Calculated properties

Crystal & Space group & System & measured & Theory & Remark & Result \\
\hline
AgCdTe$_3$Tl & #8 & temperature: 300 & - & Boltzmann equation in PET-OMat, on a structure that the potential relaxed and DFT didn't & - & mean ratio of phonon linewidth to phonon frequency at 300 K from the Boltzmann equation with MLIP force constants 4.58 %; coherence (tunnelling) conductivity normalised to total κ$_L$ at 300 K (BTE, MLIP force constants) 4.12 %; four-phonon scattering fraction for heat-carrying phonons at 300 K (BTE, MLIP) 28.1 %; phonon MFP at 50% of cumulative κ$_L$ at 300 K from the Boltzmann transport equation with an MLIP 83.5 nm \\
In$_3$Ni$_2$ & #164 & - & formation enthalpy = -104 kJ/mol (at 298 K) & r2SCAN & - & formation energy per atom -0.2 eV/atom \\
(130) BaP$_2$SrZn surface & #36 & - & - & r2SCAN+rVV10 & - & surface energy 0.8 J/m2 \\
BBaCuO$_5$Tb & #100 & temperature: 300, mass of: Ba, mass: 40.0 & - & Boltzmann equation in r2SCAN+U, with Ba's mass set to 40 & without scattering by spins & κ$_l$,avg (300 K, BTE, r2SCAN+U, mass of one element modified) 3.54 W/mK; lattice thermal conductivity along the most conductive direction at 300 K from the Boltzmann transport equation (r2SCAN+U, atomic mass of one element changed) 4.40 W/mK; lattice thermal conductivity along the least conductive direction at 300 K (BTE, r2SCAN+U, atomic mass of one element modified) 1.81 W/mK; ratio of highest to lowest directional lattice thermal conductivity at 300 K from the Boltzmann transport equation with r2SCAN+U and a modified atomic mass for one element 2.43; average κ$_L$ without isotope scattering at 300 K (r2SCAN+U BTE, one element's mass changed) 3.57 W/mK; r²SCAN+U phonon BTE thermal conductivity in the a direction at 300 K with a modified mass for one atomic species 4.40 W/mK \\